Within hybrid DFT (HSE06), In4N2PSb (space group P3m1) (-3% (0001) biaxial strain) is found to have an average in-plane stress (σ_xx + σ_yy)/2 (tensile > 0) of -4.066 GPa.

Ir4Co (space group R-3m) was studied in DFT (r2SCAN), where its frequency of the lowest Γ-point optical mode (negative values denote imaginary frequencies) equals 69.70 cm-1.

MgBiSbF12 (space group P1) (+1.5% biaxial strain in the (001) plane) was studied in r2SCAN+D3(BJ), where its E_strain equals 1.081 meV per atom and its average in-plane stress (σ_xx + σ_yy)/2 (tensile > 0) equals 0.854 GPa.

Within DFT-PBEsol, smithsonite (zinc carbonate) (space group R-3c) (-3% (11-20) biaxial strain) (remark: without LO-TO splitting) is found to have a top zone-centre optical mode of 1425 cm-1. In the lab, unstrained ZnCO3 (R-3c) shows a highest zone-centre phonon of 1408 cm⁻¹ (powder, Raman).

PbNa2OTe (space group P4/mmm) (at the lattice parameters of Na2CdOTe) was studied in DFT (r2SCAN), where its average nearest-neighbour interatomic distance equals 2.472 Å.

AgKF2 (space group P6_3/mmc) (+3% biaxial strain in (11-20), no Poisson relaxation) was studied in DFT-PBEsol, where its frequency of the lowest Γ-point optical mode (negative values denote imaginary frequencies) equals -42.33 cm-1, its direction-averaged optical dielectric constant equals 2.733 and its static refractive index n(0) averaged over directions equals 1.653.

Within PET-MAD-S 1.6 (machine-learned potential), AgPdSr2 (space group R3m) is found to have a Voigt–Reuss–Hill shear modulus of 13.35 GPa, a polycrystalline Young's modulus (Hill) of 35.21 GPa, an elastic stiffness coefficient c11 of 63.95 GPa, an elastic stiffness coefficient c12 of 41.27 GPa, an elastic stiffness coefficient c13 of 14.80 GPa and an elastic stiffness coefficient c33 of 41.09 GPa.

MoTa3O6 (space group R3) was studied in DFT (r2SCAN) (remark: without LO-TO splitting), where its top zone-centre optical mode equals 602 cm-1.

Within DFT-PBEsol, Hg3K3Rb3Te2Se (space group Imm2) (at 4 GPa) is found to have a direction-averaged optical dielectric constant of 7.586 and a static refractive index n(0) averaged over directions of 2.754.

Ba4SbAs3O14 (space group C2/m) was studied in SevenNet-l3i5 (machine-learned potential) (remark: doubtful: the cell and its end members may not have kept one structure), where its mixing enthalpy with respect to Imma Ba2Sb2O7 and Imma Ba2As2O7 equals -11.41 meV per atom.

Within PET-OMAD-S (machine-learned potential), Ga2IrCu (space group Fm-3m) is found to have a V/N of 13.6 Å^3/atom.

Within HSE06+D3(BJ), CdPbBr2I2 (space group C2/m) (remark: without LO-TO splitting) is found to have a top zone-centre optical mode of 139 cm-1.

Within DFT (r2SCAN), Pd5Ti3 (space group P4/mmm) is found to have a unit-cell parameter a of 3.276 Å, a cell parameter along the c axis of 11.45 Å, a ρ of 9.135 g/cm³ and an average nearest-neighbour interatomic distance of 2.661 Å. Experimentally, it has a = 3.263, c = 11.436 Å (tetragonal tP8).

ZnBeMgTe3 (space group P3m1) was studied in DFT (r2SCAN), where its unit-cell parameter a equals 4.278 Å, its cell parameter along the c axis equals 10.68 Å, its ρ equals 4.724 g/cm³ and its average nearest-neighbour interatomic distance equals 2.577 Å.

Within hybrid DFT (HSE06), Zr3O (space group R-3c) is found to have a V/N of 17.8 Å^3/atom. When it is measured, the volume is 17.83 Å³/atom (diffraction).

FeNaO3 (space group R-3) was studied in DFT (r2SCAN), where its V/N equals 10.9 Å^3/atom.